First-principles data

When Hg2Zn2Se3Te in Pm is calculated with r2SCAN, the Hg-site bond length averaged over the 4 nearest neighbours is 2.680 Å. When Ti$_2$MoZn$_3$ in P4/mmm, #123 is calculated with PBEsol, the c-axis resistivity–mean free path product is 15.94 10⁻¹⁶ Ω m². When HfNi$_2$P$_2$ in P$\bar{3}$m1, #164 is calculated with PBEsol, the bulk modulus B is 180 GPa. We ran rev-vdW-DF2 on Zr$_2$TaRh in P4/mmm, #123 (at the lattice parameters of Ti$_2$TaRh) and found that its electronic DOS in a window of about ±0.2 eV centered on the Fermi energy is 0.783 states/eV per atom and its average Fermi velocity is 4.587 10⁵ m/s. When Rb2ZrCl2Br4 in C2/m (+2% uniaxial strain along [010], other dimensions held) is calculated with DD-RSH-CAM, the computed E$_g$ is 5.8 eV. We ran PBEsol on SnGe$_3$S$_2$Se$_2$ in R3m, #160 (P = 6 GPa) (remark: without LO-TO splitting) and found that its ω$_{max}$(Γ) is 267 cm^-1. When W$_3$VC$_4$ in P$\bar{6}$m2, #187 is calculated with r2SCAN, the computed E$_g$ is 0.0 eV. We ran LDA on 4H-silicon carbide in P6$_3$mc, #186 (P = 5 GPa) and found that its computed E$_g$ is 2.2 eV. Experiment gives SiC (4H, P63mc) at ambient pressure a band gap of 3.3 eV (indirect). We ran r2SCAN on AlSiP in Cm, #8 and found that its a-axis lattice constant is 6.676 Å, its cell length b is 3.859 Å, its c is 9.818 Å, its mass per unit volume is 2.320 g/cm3, its average distance from each atom to its closest neighbor is 2.338 Å and its mean interatomic distance between silicon and its 4 nearest neighbouring atoms is 2.367 Å. We ran HSE06 on Rb$_2$SiCl$_6$ in Fm$\bar{3}$m, #225 and found that its computed E$_g$ is 4.7 eV. We ran r2SCAN on CuAuSn in P4/nmm, #129 and found that its c-axis resistivity–mean free path product is 10.36 10⁻¹⁶ Ω m². We ran TM on ordered Mg$_{0.75}$Cd$_{0.25}$Te in P$\bar{4}$3m, #215 and found that its average volume per atom is 33 Å³/atom. When Cd$_5$HgZn$_2$Se$_8$ in P3m1, #156 is calculated with PET-OMAD-S (machine-learned potential), the bulk modulus B is 53 GPa. We ran r2SCAN+rVV10 on RbBaSb in F$\bar{4}$3m, #216 and found that its computed smallest direct gap is 1.434 eV. We ran rev-vdW-DF2 on lithium iodide (LiI) in P$\bar{3}$m1, #164 ([1$\bar{1}$00] axis strained uniaxially by -0.5%) and found that its E(ε) − E(0) is 0.032 meV/atom and its σ$_{uniaxial}$ (tensile > 0) is -0.059 GPa. When RbCuTe in P$\bar{6}$m2, #187 is calculated with evGW0@r2SCAN, the computed smallest direct gap is 1.464 eV. When InGaV$_2$O$_8$ in C2/m, #12 is calculated with DD-RSH-CAM, the computed E$_g$ is 6.4 eV. We ran rSCAN on TiSi$_2$C$_3$ in P3m1, #156 (under biaxial strain of -0.5% in the (10$\bar{1}$0) plane) and found that its average volume per atom is 11 Å³/atom. When MgCdPt$_2$O$_6$ in R3, #146 (at the lattice parameters of MgZnPt$_2$O$_6$) is calculated with HSE06, the computed E$_g$ is 2.6 eV. We ran PET-OMAD-S (machine-learned potential) on tetragonal Zn2AsBr in P-4m2, #115 and found that its arithmetic mean of the Voigt and Reuss shear moduli is 17.69 GPa, its modulus of elasticity (Hill average) is 46.68 GPa, its C$_{11}$ is 91.51 GPa, its C$_{12}$ is 18.79 GPa, its C$_{13}$ is 32.28 GPa and its C$_{33}$ is 48.81 GPa. When CoIr$_3$Sb$_4$Te$_4$ in R3, #146 is calculated with HSE06, the a-axis lattice constant is 8.996 Å, the c is 11.04 Å, the mass per unit volume is 10.51 g/cm3, the average distance from each atom to its closest neighbor is 2.608 Å, the shortest Te nearest-neighbour distance is 2.594 Å and the largest Te–ligand distance in the first coordination shell is 2.800 Å. We ran r2SCAN on Ge2Sn5C in Pmm2 (remark: without LO-TO splitting) and found that its ω$_{max}$(Γ) is 538 cm^-1. When rosiaite-type strontium metaantimonate is calculated with r2SCAN, the formation energy from the elements is -2.2 eV per atom. We ran r2SCAN+SOC on Ta$_3$Mo$_2$ in R$\bar{3}$m, #166 and found that its electronic DOS in a window of about ±0.2 eV centered on the Fermi energy is 0.743 states/eV per atom. We ran PBEsol on CuAlGaS3Br in Cm (+1.5% shear strain between [001] and [010]) and found that its computed E$_g$ is 1.2 eV. When TiFeCoSi in F$\bar{4}$3m, #216 ((001) biaxial strain, ε$_∥$ = +1.5%, ε$_⊥$ = 0) is calculated with MACE-MPA-0 (machine-learned potential) (remark: without LO-TO splitting), the ω$_{max}$(Γ) is 331 cm^-1. When Ir2CoNi in C2/m (+0.75% uniaxial strain along [100]) is calculated with N12, the average volume per atom is 13 Å³/atom. We ran PBEsol on MgS$_2$ in R$\bar{3}$m, #166 (remark: doubtful: it relaxed to a cell whose proportions differ from the given one's by over 8%) and found that its average volume per atom is 20 Å³/atom. We ran r2SCAN on molybdenum mononitride (MoN) in P6$_3$/mmc, #194 (under biaxial strain of +1.2% in the (11$\bar{2}$0) plane) and found that its average volume per atom is 10 Å³/atom. When unstrained MoN (P63mc) is measured, the volume is 10.01 Å³/atom (diffraction). We ran PBEsol on Ra2SrSeS2 in C2/c and found that its average volume per atom is 33 Å³/atom. We ran BEEF-vdW on Ca$_2$SrZr$_2$O$_7$ in I4/mmm, #139 and found that its formation energy from the elements is -3.2 eV per atom. We ran PET-OMAD-S (machine-learned potential) on YRh2Sn in I4/mmm and found that its average volume per atom is 18 Å³/atom.